Simulation summary

formula; space group; case; method; remark; result; experiment
PdNi(100) surface; Pmmn; 6.7 Å film; vdW-DF-cx; -; magnetization M 0.53 μB per atom; -
LaYO3; P-3m1; substitutional phosphorus on the oxygen site (next to 4 Y), 1 in 18; r²SCAN+D3(BJ)-ATM; doubtful: it includes the strain energy of another functional's geometry; substitution energy 7.65 eV; -
InGaZnO4; R3m; -; PBE; -; "a-axis length 3.361 Å; lattice parameter c 26.15 Å; calculated density 6.114 g/cm3; mean NN distance 2.012 Å; mean Ga–neighbor distance (5 nearest neighbors) 1.961 Å"; InGaZnO4 (R-3m): density = 6.1 g/cm³ (single crystal, epitaxial film, X-ray reflectivity)
Ga3AlN3P; P3m1; substitutional indium on the gallium site (site 3 of 3), 1 in 12; PET-MAD-S 1.6 (machine-learned potential); -; substitution energy 0.72 eV; -
LiAg3Cl4(100) surface; C2/m; 19.1 Å film; MS2; doubtful: it includes the strain energy of another functional's geometry; specific surface energy 0.24 J/m2; -
Mo3Se4S2; -; sheet; PBEsol; doubtful: it includes the strain energy of another functional's geometry; enthalpy of mixing from the two-dimensional end members MoSe2 and MoS2 of the same structure type -3.301 meV atom⁻¹; -
TaNbW2Se8; Pmm2; neutral selenium vacancy (site 1 of 4), 24-atom cell; LDA; -; N(E) within ~0.4 eV of EF 0.231 states/eV per atom; -
Ta2O5; Cmmm; (010) surface, 6.6 Å film; PBE; -; VBM depth below vacuum 5.61 eV; -
Sr2TiMnO6; P4/mmm; -; PBEsol; not the ground state; magnetization M 0.30 μB per atom; -
Cs2TeI6; Fm-3m; (111) surface, 20.1 Å film; PBEsol; -; VBM depth below vacuum 5.65 eV; -
ordered Ge0.75Si0.25O2; Pmmm; substitutional antimony on the germanium site (site 3 of 3), 1 in 12; r²SCAN; doubtful; average distance from the dopant site to its 6 nearest neighbors 1.973 Å; -
2H-WTe2; P63/mmc; sheet, 2 layers; optB88-vdW; -; electron affinity χ 3.64 eV; -
BaNi2P2; I4/mmm; -; LDA; doubtful: it includes the strain energy of another functional's geometry; formation energy from the elements -0.84 eV per atom; -
CdZnTe2; I-42d; (110) surface, 11.1 Å film; HSE06; -; computed direct band gap 2.362 eV; -
ordered Ga0.375Al0.625N; P3m1; substitutional lead on the gallium site (site 2 of 3), 16.7% Pb; WC; doubtful; "net magnetic moment of the simulation cell (spin only) 0.250 Bohr magnetons; highest spin magnetic moment among all atomic sites 0.043 Bohr magnetons"; -
Ag4Zn2Si2S7O; P1; -; PBEsol; -; formation energy from the elements -0.62 eV per atom; -
Ga3AlP3As(11-20) surface; R3m; 9.7 Å film; PBEsol; -; VBM depth below vacuum 5.30 eV; -
ordered Ta0.5Nb0.5P; Pc; -; PET-OMAD-S (machine-learned potential); -; formation energy from the elements -1.07 eV per atom; -
GeP; C2/m; 2D sheet, 3 layers; LDA; -; computed direct band gap 0.717 eV; bulk GeP (C2/m): band gap = 0.9 eV
GaF3; R-3c; neutral copper in an interstitial position, 32-atom cell; PBE; -; greatest distance moved by any host atom 0.140 Å; -
InGaSe2; P3m1; sheet, 1 layer; r²SCAN+D3(BJ); -; cleavage energy 0.26 J/m2; -
GaBi2SbTe6; -; 2D sheet; PBE0@PBE; -; VBM depth below vacuum 5.64 eV; -
BaSnPCl; R3m; 2D sheet, 1 layer; LAK; doubtful; electron affinity χ 3.36 eV; -
CdSnSeTe; R3m; neutral Sn-on-Te antisite, 28-atom cell, from the pure elements; PBE; -; energy of formation 1.26 eV; -
Hf4Zr3Sn; Pmm2; neutral zirconium vacancy (site 1 of 3), 32-atom cell; PBEsol; -; N(E) within ~0.4 eV of EF 1.030 states/eV per atom; -
Zn3SSeTe; P3m1; (11-20) surface, 4.1 Å film; PBE0@PBE; -; computed band gap 4.20 eV; -
beta-quartz GeO2; -; -; revPBE; -; formation energy from the elements -1.39 eV per atom; GeO2 (hexagonal, α-quartz type, P3121): formation enthalpy = -132.3 kcal/mol (298 K)
WMoGe2Si2(110) surface; P4mm; 7.0 Å film; r²SCAN; -; work function φ 4.35 eV; -
chalcopyrite ZnGeP2; I-42d; (110) surface, 3.9 Å film; PBE; -; electron affinity χ 4.38 eV; ZnGeP2 (I-42d): electron affinity = 3.5 eV
ZrNb2; P-6m2; -; optB88-vdW; -; N(E) within ~0.4 eV of EF 1.258 states/eV per atom; -
K4HgP2; R-3m; (11-20) surface, 5.6 Å film; HSE06@PBE; -; electron affinity χ 1.37 eV; -
Zn4TeSe2S; P-42m; -; PBEsol+D3(BJ); -; formation energy from the elements -0.56 eV per atom; -